DFT results

Ni12Fe7O24 (space group C2/m)
functional: derived from a Pourbaix diagram (r²SCAN+U, with tabulated energies of ions and oxides)
largest thermodynamic driving force for aqueous decomposition at pH 14 over the 0.6 to 1.5 V potential window, normalized per Ni atom: 0.29 eV